formula, space group, case, method, remark, result, lab value
In2PbF4, I4/mmm, -, MS0, -, directionally averaged hole effective mass (harmonic mean) 2.062 m0, -
Zn2NiSi, #194, -, LDA, -, volume 12.6 A^3/atom, -
KAlSiO4, #82, -, PBEsol, -, bulk modulus B_0 55 GPa, "KAlSiO4 (P63): bulk modulus = 58.6 GPa (powder, synchrotron X-ray diffraction to 6.1 GPa at room temperature)"
V2Tl, #139, -, MACE-MPA-0 (machine-learned potential), -, Hill shear modulus 49.73 GPa; Young's modulus (Voigt–Reuss–Hill average) 131.4 GPa; single-crystal elastic constant C11 157.7 GPa; single-crystal elastic constant C12 85.52 GPa; single-crystal elastic constant C13 103.8 GPa; single-crystal elastic constant C33 229.7 GPa, -
Mg2Y2ZnAu3, I4mm, -, PBEsol, -, volume 19.9 A^3/atom, -
LiCdInSe3, #8, -, M05-2X, -, calculated minimum direct band gap 4.337 eV, -
AgBSe2, #15, -, PBEsol, -, calculated electronic band gap 1.12 eV, -
CaYC4, #65, +2% uniaxial strain along [001], r2SCAN, without LO-TO splitting, highest Γ-point phonon frequency 1822 cm^-1, -
Ga3B4P7, #119, -2% biaxial strain in the (100) plane, r2SCAN, -, calculated minimum direct band gap 0.241 eV, -
TiRu3C, #221, on the lattice of ZrRu3C, r2SCAN, -, calculated electronic band gap 0.00 eV, -
ordered Ba0.25Sr0.75Sn0.25Ge0.75, #25, -, PBEsol, -, lowest zone-center optical phonon frequency (negative if imaginary) 39.46 cm^-1, -
KAlS2, #122, -, rev-vdW-DF2, -, single-crystal elastic constant C33 30.90 GPa; single-crystal elastic constant C44 18.96 GPa; Poisson's ratio (Voigt–Reuss–Hill average) 0.333; longitudinal acoustic velocity (polycrystalline average) 4.885 km/s; polycrystalline transverse sound velocity 2.446 km/s; Debye temperature from elastic wave velocities 280.3 K, -